Simulation summary

r²SCAN predicts that V2MnNi [Fm-3m] has a site magnetic moment (max.) of 1.75 μ_B, a magnetic polarization J of 0.60 T, an unsigned degree of spin polarisation at EF of 50 % and a FM stabilisation energy against the most favourable competing order of -58 meV per magnetic atom.

r²SCAN predicts that B1 MgS has an E_f of -1.68 eV/atom. When it is measured, the formation enthalpy is -345 kJ/mol (298 K, thermochemical tables).

the RPA on a reaction (on r2SCAN's orbitals) predicts that orthorhombic Mg2NiH4 [Imm2] has a RPA decomposition energy per H2 released of 0.46 eV per molecule.

r²SCAN predicts that the monoclinic V7W2Mo2(20-1) surface [C2/m] has a work function Φ of 4.15 eV.

diffusion Monte Carlo on cohesion (with LDA's fixed nodes, against r2SCAN) gives Ba2ZnTeO6 [Fm-3m] a cohesive energy correction ΔE_coh from diffusion quantum Monte Carlo of -0.33 eV/atom.

r²SCAN predicts that CaYMn4Ge4 [P4/mmm] has a theoretical E_gap of 0.00 eV.

r2SCAN+rVV10 gives the tetragonal Th2Cu2Sn(201) surface [P4/mbm] a work function Φ of 3.47 eV.

r²SCAN gives Nb4Fe3 [P6/mmm] a self-consistent r2SCAN anisotropy field of -6.6 T, a magnetic hardness parameter κ (self-consistent r2SCAN) of 0.00, a (BH)max upper limit (r2SCAN, self-consistent) of 0 kJ/m³ and a magnetic polarization (J = μ_0M) from r2SCAN of 0.60 T.